Calculated properties

Sn4Cu3Au [No. 164], neutral Cu(Au) defect, 48-atom supercell, elemental reference states by SevenNet-0 (machine-learned potential) => formation energy 0.43 eV
ScAlN2 [P2/m], neutral N vacancy (site 3 of 4), 32-atom cell, from the pure elements by HSE06 (remark: doubtful: it includes the strain energy of another functional's geometry) => formation energy 4.10 eV
InPd5Se [No. 123], Sc(In) defect, 1 of 4 replaced by HSE06 => density of states within about 0.4 eV of the Fermi level 0.301 states/eV per atom
Sn4Hf3Cu4 [No. 121], neutral V(Cu) defect, 33-atom supercell, elemental reference states by MACE-MPA-0+D3(BJ) (machine-learned potential) => formation energy 0.94 eV
Pt4Mg8YCaSr2 [No. 8] by r2SCAN+SOC => density of states within about 0.4 eV of the Fermi level 0.514 states/eV per atom
Ag2Sb2SeS5 [No. 8] by PET-OMat-S (machine-learned potential) => shear modulus (Hill average) 10.53 GPa, Young's modulus (Hill average) 28.29 GPa, highest zone-centre vibration of the computed cell 387.0 cm⁻¹, energy of mixing from AgSbSe3 and AgSbS3 in the C2/m structure 4.433 meV/atom, Poisson's ratio (Hill average) 0.344, longitudinal speed of sound in a polycrystal 3.120 km/s
SnLaMg [No. 129] by PBEsol => bulk modulus 56 GPa
Nb3TaCu2Sb6 [No. 42] by optB86b-vdW => density of states within about 0.4 eV of the Fermi level 0.581 states/eV per atom
MAX-phase GaV2C, Ni(Ga) defect, 1 of 8 replaced by r2SCAN+rVV10 => density of states within about 0.4 eV of the Fermi level 0.572 states/eV per atom
Ti4IrRh [P4/mmm] by HSEsol+SOC => computed band gap 0.00 eV
LaSc3N2O3 [Cm] by MACE-MPA-0+D3(BJ) (machine-learned potential) => shear modulus (Hill average) 49.82 GPa, Young's modulus (Hill average) 130.1 GPa, highest zone-centre vibration of the computed cell 661.2 cm⁻¹, energy of mixing from La4N2O3 and Sc4N2O3 in the C2/m structure 67.13 meV/atom, Poisson's ratio (Hill average) 0.306, longitudinal speed of sound in a polycrystal 6.114 km/s
RhNaSe2 [No. 166], (11-20)-oriented surface, d_slab = 3.8 Å by PET-OMat-S (machine-learned potential) => surface energy 0.53 J/m2
anti-ReO3 Cu3N, Nb(Cu) defect, 1 of 24 replaced by HSE06 (remark: doubtful: the run may have ended in a false, metastable or unconverged electronic or spin state) => substitution energy 2.15 eV
USi3 [No. 221], Zr(U) defect, 1 of 8 replaced by r2SCAN => density of states within about 0.4 eV of the Fermi level 0.690 states/eV per atom
PtRu2W [No. 123], neutral V(Pt) defect, 32-atom supercell, elemental reference states by PBEsol => formation energy 3.93 eV
AlGaCu2S4 [No. 121], Zn(Cu) defect, doped with 10% zinc by r2SCAN => lattice constant a 5.306 Å, lattice constant c 10.64 Å, mean distance from the doped site to its 4 nearest neighbours 2.330 Å, change in volume per atom 1.611 %
β-CaB2H8 [No. 84], Ge(B) defect, 1 of 8 replaced by mBJ => net spin moment of the cell 1 μB, largest spin moment on one atom 0.155 μB
In3Se2 [R-3m], (10-11) surface, 7.0 Å film by HSE06 => work function 4.55 eV
CuLaCaTe3 [No. 63], Li(Cu) defect, 1 of 6 replaced by PBEsol => substitution energy -1.29 eV
CrTiP [No. 189] by r2SCAN => volume 12.6 Å³/atom [expt.: volume 12.96 Å³/atom (diffraction)]
Sc5Ge3 [P63/mcm], Na substituting for Sc (15-fold site), 1 in 20 by vdW-DF-C09 => density of states within about 0.4 eV of the Fermi level 0.663 states/eV per atom
Y3NiAl3Ge2 [P-62m], (10-10) surface, 6.0 Å film by HSE12s => computed band gap 0.00 eV
RuRh3Co2 [P3m1] by r2SCAN => volume 12.9 Å³/atom
Cu2CaS2 [No. 164], (11-20)-oriented surface, d_slab = 15.4 Å by HSE06 => surface energy 0.61 J/m2
Sr5Ge2Sb [No. 69], neutral Sb(Ge) defect, 32-atom host supercell by r2SCAN+SOC => density of states within about 0.4 eV of the Fermi level 0.322 states/eV per atom
Sc4Ru3Ga [R-3m] by SevenNet-l3i5 (machine-learned potential) (remark: without LO-TO splitting) => highest zone-center phonon 225 cm-1
PtRuBaO6 [No. 149] by r2SCAN => volume 15.1 Å³/atom
Ca4MgIn3 [R-3m], Ga substituting for In (14-fold site), 1 in 12 by SevenNet-l3i5 (machine-learned potential) => substitution energy 0.17 eV
GaIr6Mo [No. 123] by PET-MAD-S 1.6 (machine-learned potential) => volume 14.4 Å³/atom
Cu2Ti [No. 194] by PBEsol => density of states within about 0.4 eV of the Fermi level 1.045 states/eV per atom, spin polarisation near the Fermi level 24.90 %, shear modulus (Hill average) 59.29 GPa, Young's modulus (Hill average) 157.1 GPa, elastic constant C11 227.7 GPa, elastic constant C12 111.7 GPa
Ca2YGa6, (10-10) film, about 13 Å thick ({11-20} on the underlying hexagonal axes), with Sr for the outermost Ca by HSE06 => work function 3.73 eV
Pt4MoV [No. 47] by r2SCAN-L => density of states within about 0.4 eV of the Fermi level 0.698 states/eV per atom